Simulation summary

Task: estimate the HSE06 result for LiH3N3C3O3Cl (R3m).
Answer: volume 12 Å^3/atom
Measurements on it find a volume of 11.57 Å³/atom (298 K, diffraction).

Q: What does r2SCAN+D3(BJ)+SOC give for CI3F (Pnma)?
A: The volume is 32 Å^3/atom.

Task: estimate the EAM (force field) result for W2MoCo2Ni7 (C2/m) (-1.5% isotropic strain within the (010) plane).
Answer: volume 12 Å^3/atom

Task: estimate the PBEsol result for CaLaCuS3 (Cmcm).
Answer: volume 22 Å^3/atom

Task: estimate the PET-OMAD-S (machine-learned potential) result for Cd7STe6 (R3m) (+1% isotropic strain within the (0001) plane).
Answer: volume 33 Å^3/atom

Q: What does PBEsol give for Au2FeGeSe4 (Pmn2_1) (remark: not the ground state)?
A: The volume is 23 Å^3/atom.

Task: estimate the PBEsol result for Ti4N3SO (Cm) (+0.8% biaxial strain in the (001) plane).
Answer: volume 12 Å^3/atom

Q: What does HSE06 give for Np (P4/nmm) (+3% isotropic strain within the (001) plane)?
A: The volume is 18 Å^3/atom.
Measurements on unstrained Np (Pnma) find a volume of 19.22 Å³/atom (diffraction).

Q: What does r²SCAN give for Y3Sc3Al2N8 (R3m) (-0.75% uniaxial strain along [1-100])?
A: The volume is 12 Å^3/atom.

Task: estimate the MACE-MPA-0 (machine-learned potential) result for Ag3Co5 (Pmm2).
Answer: volume 14 Å^3/atom

Q: What does optPBE-vdW give for Hf3C2N (P-3m1)?
A: The volume is 12 Å^3/atom.

Q: What does PBEsol give for Mn4CoIr7 (C2) (remark: not the ground state; doubtful)?
A: The volume is 13 Å^3/atom.